DFT results

Within HSE, tetragonal Rb2ZrCl4Br2 (space group I4/mmm, tetragonal) (same cell size and shape as Rb2TiCl4Br2) is found to have a calculated smallest valence-to-conduction band gap at the same k-point of 4.218 eV. Measurements on unstrained Rb2ZrCl4Br2 (alloy, Fm-3m) find an optical gap of 3.78 eV (optical band gap).

rhombohedral Ge8SSe3Te4 (space group R-3m, rhombohedral) was studied in GGA-PBEsol (remark: doubtful: the gap is so narrow that the bands may be crossed or inverted), where its calculated smallest valence-to-conduction band gap at the same k-point equals 0.016 eV.